DFT results

| Formula | Symmetry | Case | experiment | Method | Remark | Average volume per atom [A^3/atom] |
|---|---|---|---|---|---|---|
| NiKP₃O₉ | R3 | -1.5% biaxial strain in the (11-20) plane | unstrained NiKP3O9 (R3): volume 14.58 Å³/atom (diffraction) | PBE | - | 14.9 |
| ordered NiGe₀.₅Si₀.₅ | P2₁ | - | - | PET-MAD-S 1.6 (machine-learned potential) | doubtful: it relaxed to a cell whose proportions differ from the given one's by over 8% | 12.3 |
| ordered Ta₁.₅Nb₀.₅O₅ | Pm | +3% biaxial strain in the (100) plane | - | PBEsol | - | 14.3 |
| seifertite (silicon dioxide) | - | at 8 GPa | SiO2 (P3221) at ambient pressure: volume 13.03 Å³/atom (diffraction) | PBE | - | 7.8 |
| NiCu₅Ti₄ | P4/mmm | - | - | PBE | - | 14.0 |
| SnZnCu₂SSe₃ | Cm | +1% biaxial strain in the (001) plane | - | PBEsol | - | 22.0 |
| YGdN₂ | P-6m2 | at 10 GPa | - | PET-OMat-S (machine-learned potential) | - | 16.5 |
| GaInS₃ | R-3 | - | - | MACE-MPA-0 (machine-learned potential) | - | 20.7 |
| La2Y2N3F3 | Pm | -0.8% uniaxial strain along [001] | - | PBE | - | 17.3 |
| ilmenite-type SnMnO3 | R-3 | at 7.5 GPa | SnMnO3 (R-3) at ambient pressure: volume 12.02 Å³/atom (diffraction) | PBEsol | - | 11.4 |
| graphite (carbon) | P6₃/mmc | - | volume 8.82 Å³/atom (diffraction) | LDA | - | 8.6 |
| ordered Cd₀.₅Zn₀.₅S | P-6m2 | - | - | LDA | - | 23.0 |
| CaKCO₃F | P-6m2 | -3.6% biaxial strain in the (0001) plane | unstrained CaKCO3F (P-6m2): volume 14.32 Å³/atom (293 K, diffraction) | PET-OMat-S (machine-learned potential) | - | 14.1 |
| Zn₂MnTe₃ | Cm | +1.6% uniaxial strain along [100] | - | PBE | - | 30.2 |
| CdHgSbCl | P3m1 | at 0.5 GPa | - | revPBE+D3(BJ) | - | 32.9 |
| V₂CaAs₂ | P-3m1 | -0.75% biaxial strain in the (0001) plane | - | LDA | - | 18.2 |